First-principles data

With sX-LDA, we obtain for Ba2Au2Te2Se in C2/m, #12 (in the Ba2Ag2Te2Se lattice) a calculated smallest valence-to-conduction band gap at the same k-point of 1.159 eV.
With HSE06, we obtain for Fr4Mg2Se3O in Cm, #8 a calculated smallest valence-to-conduction band gap at the same k-point of 2.658 eV.
With HSE06@PBE, we obtain for In5GaP6 in P3m1, #156 (biaxial ε_∥ = +2%, (0001) plane) a calculated smallest valence-to-conduction band gap at the same k-point of 0.975 eV.
Calculations on C3H5N9 in P-1, #2 with HISS yield a calculated smallest valence-to-conduction band gap at the same k-point of 5.348 eV and an orientationally averaged effective hole mass (harmonic average) of 5.068 m_e.
With ωB97X, we obtain for C2H6Br5SeTa in Cmc21 a calculated smallest valence-to-conduction band gap at the same k-point of 7.626 eV.
With HSE06+D3(BJ), we obtain for Mo2SSe3 in P3m1, #156 a calculated smallest valence-to-conduction band gap at the same k-point of 1.540 eV.
With PBEsol, we obtain for Sc3Al3WO12 in R3, #146 a calculated smallest valence-to-conduction band gap at the same k-point of 3.439 eV.
Calculations on NaSeO4 in P-1 with HSE06 yield a calculated smallest valence-to-conduction band gap at the same k-point of 5.502 eV and a median optical excitation energy of 11.83 eV.
Calculations on ZnMg3S4 in P-43m with PBEsol yield a calculated smallest valence-to-conduction band gap at the same k-point of 3.156 eV.
With HSE06, we obtain for Cs2CaMn2Te4 in C2/m, #12 (biaxial ε_∥ = +1.6%, (010) plane) a calculated smallest valence-to-conduction band gap at the same k-point of 2.842 eV and a largest on-site spin moment of 4.441 Bohr magnetons.
With HSE06, we obtain for In3Al2P2As3 in Imm2, #44 a calculated smallest valence-to-conduction band gap at the same k-point of 1.485 eV.
With HSE06+D3, we obtain for CS2 in Cmce (-2.4% biaxial strain in the (001) plane) a calculated smallest valence-to-conduction band gap at the same k-point of 4.298 eV and a median optical excitation energy of 5.290 eV.
Calculations on Cs4RbAuO2Te in P4/mmm, #123 with HSE06 yield a calculated smallest valence-to-conduction band gap at the same k-point of 2.262 eV.
With r2SCAN+rVV10, we obtain for Pd4Te3SeI8 in Cm, #8 (remark: doubtful: the gap is so narrow that the bands may be crossed or inverted) a calculated smallest valence-to-conduction band gap at the same k-point of 0.464 eV.
Calculations on ZnSb2Te in R3m, #160 with PBE0 yield a calculated smallest valence-to-conduction band gap at the same k-point of 0.869 eV.
With r2SCAN, we obtain for SnPb5Se5Te in P2/m, #10 (P = 3 GPa) (remark: doubtful: the gap is so narrow that the bands may be crossed or inverted) a calculated smallest valence-to-conduction band gap at the same k-point of 0.015 eV.
With SCAN0, we obtain for In6TeSe2S3 in P3m1, #156 a calculated smallest valence-to-conduction band gap at the same k-point of 1.497 eV and a median optical excitation energy of 5.885 eV.
Calculations on InYAl2N4 in P3m1, #156 with AK13 yield a calculated smallest valence-to-conduction band gap at the same k-point of 2.263 eV.
Calculations on Cu2SiSe3 in Cc, #9 with HSE06 yield a calculated smallest valence-to-conduction band gap at the same k-point of 1.433 eV and a median optical excitation energy of 4.899 eV.
With DD-PBE0, we obtain for NaLiTiF6 in P312 a calculated smallest valence-to-conduction band gap at the same k-point of 9.765 eV.
Calculations on InSeI in P3m1, #156 with TASK yield a calculated smallest valence-to-conduction band gap at the same k-point of 2.897 eV.
With GAM, we obtain for Sr5PbSe6 in P-31m, #162 (in the Sr5PbTe6 lattice) a calculated smallest valence-to-conduction band gap at the same k-point of 2.136 eV.
With PBEsol, we obtain for LaLuO3 in P3m1 (-0.8% biaxial strain in the (11-20) plane) a calculated smallest valence-to-conduction band gap at the same k-point of 4.369 eV. Experimentally, LaLuO3 (Pnma) has an optical gap of 5.6 eV (at an unstated temperature, on a single crystal).
With EV93, we obtain for Sr2MgO2I2 in C2/m, #12 a calculated smallest valence-to-conduction band gap at the same k-point of 4.006 eV.
With evGW0@r2SCAN, we obtain for SO2 in Aea2, #41 (P = 0.5 GPa) a calculated smallest valence-to-conduction band gap at the same k-point of 7.921 eV.
Calculations on PF3 in Ama2, #40 (P = 8 GPa) with evGW0@PBEsol yield a calculated smallest valence-to-conduction band gap at the same k-point of 9.795 eV.
Calculations on NaCaYF6 in P3, #143 with HSE06 yield a calculated smallest valence-to-conduction band gap at the same k-point of 9.814 eV.
With rev-vdW-DF2, we obtain for Hf2ZrSnS8 in P1, #1 (P = 1 GPa) a calculated smallest valence-to-conduction band gap at the same k-point of 0.622 eV.
Calculations on BaS in P6_3/mmc, #194 (+4.5% [0001]/[11-20] shear strain) with SCAN0 yield a calculated smallest valence-to-conduction band gap at the same k-point of 4.027 eV. As measured, unstrained BaS (NaCl structure, Fm-3m) has a smallest direct gap of 3.94 eV (2 K, at X).
Calculations on C22H18O2 in P-1, #2 (P = 1 GPa) with DD-r2SCANH yield a calculated smallest valence-to-conduction band gap at the same k-point of 4.334 eV.
With PBEsol, we obtain for Ba2PbZr3O9 in C2, #5 (biaxial ε_∥ = +3.6%, (100) plane) a calculated smallest valence-to-conduction band gap at the same k-point of 3.523 eV.
With B1WC, we obtain for HfRuBr6 in P-31m, #162 (in the HfRuI6 lattice) a calculated smallest valence-to-conduction band gap at the same k-point of 2.940 eV.